PBEsol predicts that hexagonal close-packed Re (remark: doubtful) has an average band velocity magnitude at EF of 5.164 10⁵ m/s.
PBE+D3(BJ) gives SiTe2 in P-3m1 (on the lattice of VTe2) (remark: without LO-TO splitting) a highest optical phonon frequency at Γ of 294 cm^-1.
MACE-MPA-0 (machine-learned potential) gives NaSrIn3P4 in P-43m a B0 of 47 GPa.
PBEsol gives FeAs in P63/mmc an atomic volume of 13.6 Å3/atom. As measured, FeAs (Pnma) has a volume of 13.81 Å³/atom (diffraction).
PBEsol predicts that Si2GeSn in Cm (+1% (001) biaxial strain) has an atomic volume of 24.3 Å3/atom.
r²SCAN+SOC gives TiNi2AuZn2 in P4mm a near-Fermi-level density of states (DOS, window half-width ≈ 0.2 eV) of 0.696 states/eV per atom.
PBE gives L12 ScGa3 in Pm-3m an atomic volume of 17.5 Å3/atom. When it is measured, the volume is 17.17 Å³/atom (diffraction).
PBE predicts that ScInN2 in R-3m (-0.75% [0001] uniaxial strain) (remark: without LO-TO splitting) has a highest optical phonon frequency at Γ of 568 cm^-1.
PBEsol gives In2Ga2NAs3 in Pm a mass per unit volume of 5.830 g/cc, an average nearest-neighbor distance of 2.284 Å, a unit-cell edge length a of 5.465 Å, a b lattice parameter of 3.911 Å, a length of lattice vector c of 8.102 Å and a cell angle beta (conventional cell) of 90.43 degrees.
PBE predicts that CdCoF4 in Cmmm (shear strain of +4.5% between the [001] and [100] directions) has a largest local magnetic moment (spin contribution) of 2.853 μ_B.
PBEsol gives GeC3O8 in C2 a mean C-site bond distance (CN = 4) of 1.401 Å.
PET-OMat-S (machine-learned potential) gives a sheet of In2TeSe (+2.25% biaxial strain in its plane) a frequency of the lowest Γ-point optical mode (negative values denote imaginary frequencies) of 33.77 cm^-1.
EAM (force field) gives Fe5Co3 in Im-3m (-3% biaxial strain in the (111) plane) an atomic volume of 11.0 Å3/atom.
PBEsol gives Al4Hf2C5 in R-3m a calculated energy gap of 0.00 eV.
PBE predicts that IrAg in P-6m2 has a near-Fermi-level density of states (DOS, window half-width ≈ 0.2 eV) of 1.236 states/eV per atom.
PBEsol gives MgZnSi2O6 in R3 (+1% (10-10) biaxial strain) an average electron effective mass of 0.38 m_0.
r²SCAN+rVV10 gives Hf2Ti3O10 in R-3m (at a pressure of 10 GPa) a calculated Eg^dir of 2.018 eV.
HSEsol predicts that ZnTiO3 in R-3 (in the CdTiO3 lattice) has a calculated Eg^dir of 4.685 eV. In experiments on unstrained ZnTiO3 (R-3), the band gap is 3.1 eV.
MACE-MPA-0 (machine-learned potential) predicts that Cr3Mo3CN5 in P3m1 has an atomic volume of 9.6 Å3/atom.
PBE predicts that MoAs2 in C2/m (in the NbAs2 lattice) has an average nearest-neighbor distance of 2.635 Å and a mean Mo-site bond distance (CN = 11) of 2.865 Å.
B3LYP predicts that cubic perovskite SrHfO3 has a calculated Eg^dir of 6.035 eV. As measured, SrHfO3 (Pnma) has a band gap of 6.1 eV (film, spectroscopic ellipsometry).
PET-OMAD-S (machine-learned potential) gives ZrSi7C8 in P3m1 (remark: without LO-TO splitting) a highest optical phonon frequency at Γ of 897 cm^-1.
LDA gives GeBi3InTe7 in P3m1 (at a pressure of 1 GPa) (remark: doubtful: the gap is so narrow that the bands may be crossed or inverted) a calculated Eg^dir of 0.457 eV.
PBEsol+D3(BJ) predicts that Bi2S3 in R-3m (+2% [11-20] uniaxial strain) has a calculated Eg^dir of 0.208 eV. Measurements on Bi2S3 (Pnma) find a smallest direct gap of 1.7 eV (electrodeposited film).
PBEsol predicts that BaCoF4 in Cmc21 (-0.5% biaxial strain in the (001) plane) has an atomic volume of 14.5 Å3/atom. Measurements on unstrained BaCoF4 (Cmc21) find a volume of 15.02 Å³/atom (diffraction).
MACE-MPA-0 (machine-learned potential) predicts that a free-standing 2D crystal of CrCl3 (ε_biax = +3% in plane) has an elastic strain energy of 10.30 meV atom⁻¹ and a mean in-plane 2D stress (positive = tensile) of 1.252 N/m.
LDA predicts that Pt has a C44 of 100.1 GPa, a Voigt-Reuss-Hill Poisson ratio ν_VRH of 0.395, a polycrystalline longitudinal sound velocity of 4.288 km/s, a polycrystalline transverse sound velocity of 1.789 km/s and a θD^el of 245.5 K. In the lab, it shows a C44 of 76 GPa (fcc), a Poisson's ratio of 0.39 (298 K, annealed), a longitudinal speed of sound of 4.08 km/s (polycrystal), a transverse speed of sound of 1.67 km/s (polycrystal, 293 K) and a Debye temperature of 240 K (calorimetric, low-temperature limit).
CHGNet 0.3.0 (machine-learned potential) predicts that Li2SrSnS4 in I-42m has an atomic volume of 22.6 Å3/atom. In the lab, it shows a volume of 21.94 Å³/atom (296 K, diffraction).
PBEsol predicts that Na3ScF6 in Fm-3m (in the Na3AlF6 lattice) (remark: doubtful: a control may not isolate what it is meant to, or may not be quite as described) has an average electron effective mass of 0.58 m_0.
PET-OMat-S (machine-learned potential) gives Co3TlN in Pm-3m a B0 of 181 GPa.
PBEsol+D3(BJ) gives In2PAs in P3m1 a B0 of 66 GPa.
PBEsol predicts that TaW2N3 in P-6m2 (under biaxial strain of +2% in the (0001) plane, other dimensions fixed) has a near-Fermi-level density of states (DOS, window half-width ≈ 0.2 eV) of 0.443 states/eV per atom.